Simulation summary

compound & space group & case & functional & remark & result & experimental value \\
\hline
PbFCl-type BiOBr & - & (001) in-plane biaxial strain of +2.4%, no out-of-plane cell relaxation & r²SCAN & - & hole effective mass (harmonic mean over directions) 1.181 m_0 & - \\
SnSiO4 & P21 & at 3 GPa & HSE06@PBE & - & calculated electronic band gap 4.08 eV & - \\
Ga4 In2 S3 Se3 & - & freestanding sheet, uniaxial ε = +1.5% along the shortest lattice translation & PBE & doubtful & conduction band minimum below the vacuum level 4.07 eV & - \\
Ni₃Cu₃Sn₂ intermetallic & Amm2 & +0.75% biaxial strain parallel to (001) & PBEsol & - & average volume per atom 13.2 Å3/atom & - \\
pyrite-type OsS₂ & - & - & r²SCAN & - & B_0 210 GPa & - \\
Al2SeS & P3m1 & +0.8% biaxial strain in the (0001) plane & PBE+D3(BJ) & - & ε_⊥ (normal to the (0001) plane) -0.447 % & - \\
MnCo3 & P-6m2 & - & r²SCAN & doubtful & E_f 0.10 eV atom⁻¹ & - \\
PdZr3Ni2Si3 & P3m1 & - & LDA & - & calculated electronic band gap 0.00 eV & - \\
Bi2 Ge1 Se1 Te3 & R3m & - & rev-vdW-DF2 & - & density ρ 7.484 g/cm^3; nearest-neighbor distance averaged over all atoms 2.979 Å; length of lattice vector a 4.286 Å; lattice parameter c 39.85 Å; mean distance between the bismuth site and the 6 closest atoms 3.209 Å & - \\
NdCoGa4 & Cmcm & - & PBE & - & length of lattice vector a 4.173 Å; cell length b 15.92 Å; lattice parameter c 6.496 Å & - \\
tin lead oxide (SnPbO₂) & Cmc2₁ & +3% biaxial strain parallel to (001) & rev-vdW-DF2 & doubtful & hole effective mass (harmonic mean over directions) 1.856 m_0 & - \\
AuCuAl4 & Cccm & - & MACE-MPA-0 (machine-learned potential) & - & average volume per atom 16.3 Å3/atom & - \\
Co₃Fe₅ intermetallic & Cmm2 & pressurized to 12 GPa & EAM (force field) & - & average volume per atom 10.8 Å3/atom & - \\
In4 O8 Si1 & C2/m & pressurized to 1.5 GPa & PBEsol & doubtful & hole effective mass (harmonic mean over directions) 3.566 m_0 & - \\
ordered Ge₀.₅Sn₀.₅I₂ & - & freestanding sheet, strained +0.75% along both in-plane axes & PBE & doubtful & hole effective mass (harmonic mean over directions) 1.147 m_0 & - \\
NbSe2F & P4/mmm & - & LDA & - & E_f -1.25 eV atom⁻¹ & - \\
ScTaGa₂ intermetallic & Pmmm & - & SCAN & doubtful: it includes the strain energy of another functional's geometry & E_f -0.40 eV atom⁻¹ & - \\
FeB-type HfSi & Pnma & -1% uniaxial strain along [100] & r²SCAN & - & length of lattice vector a 6.793 Å; cell length b 3.786 Å; lattice parameter c 5.229 Å; density ρ 10.20 g/cm^3; nearest-neighbor distance averaged over all atoms 2.575 Å; minimum first-shell distance around Hf 2.695 Å & HfSi (Pnma): a = 6.889, b = 3.772, c = 5.223 Å (diffraction, on the paper's own axes); unstrained HfSi (FeB type, Pnma): density 10.27 g/cm³ \\
K2 O7 Pb2 Si2 & P3̄ & - & SevenNet-0 (machine-learned potential) & - & E_f -2.18 eV atom⁻¹ & - \\
Ge1 Sc2 Se2 Te2 & C2 & - & PET-OMat-S (machine-learned potential) & - & average volume per atom 27.1 Å3/atom & - \\
ordered Sc₀.₅In₀.₅N & P4/mmm & - & PBEsol & - & single-crystal elastic constant C33 310.9 GPa; single-crystal elastic constant C44 129.2 GPa; VRH Poisson's ratio 0.242; polycrystalline longitudinal elastic wave velocity v_l 7.378 km/s; aggregate shear-wave velocity V_S 4.302 km/s; Debye temperature Θ_D from the average sound velocity 621.6 K & - \\
Ge1 P1 & - & freestanding sheet, strained +2.25% along both in-plane axes & LDA & - & frequency of the lowest Γ-point optical mode (negative values denote imaginary frequencies) 64.10 cm-1 & - \\
SrCaTi2O6 & P4/mmm & - & revPBE & - & CBM effective mass 0.57 m_0 & - \\
Al3 Ga3 N5 Sb1 & P3m1 & - & PBE+D4 & - & DOS near E_F (about ±0.4 eV) 0.106 states/eV per atom & - \\
ordered Mg₀.₅Cd₀.₅Ga₂O₄ & F4̄3m & - & GFN1-xTB (tight binding) & - & B_0 92 GPa & - \\
LuTaO4 & P2/c & - & HSE06@PBE & - & calculated minimum vertical band gap 6.394 eV & - \\
Na2TaNbO6 & R3 & +3% biaxial strain in the (0001) plane & PBE & without LO-TO splitting & highest Γ-point phonon frequency 880 cm-1 & - \\
α-Pb₃SO₆ & - & - & mBJ & - & calculated electronic band gap 3.66 eV & - \\
Mg2Cd4Se3Te3 & P3m1 & - & PBE & - & hole effective mass (harmonic mean over directions) 0.268 m_0 & - \\
lanthanum bismuth scandium oxide (LaBiSc₂O₆) & R32 & with the lattice vectors of LaBiAl₂O₆ & PBEsol & - & hole effective mass (harmonic mean over directions) 1.708 m_0 & - \\
C5 Ge2 Si4 Sn3 & Cm & -1.6% biaxial strain parallel to (001) & PBEsol & - & length of lattice vector a 13.04 Å; cell length b 3.118 Å; lattice parameter c 10.15 Å; density ρ 5.422 g/cm^3; nearest-neighbor distance averaged over all atoms 2.030 Å; minimum first-shell distance around C 1.830 Å & - \\
C2 N3 Ti5 & R3̄m & - & GFN1-xTB (tight binding) & without LO-TO splitting & highest Γ-point phonon frequency 524 cm-1 & - \\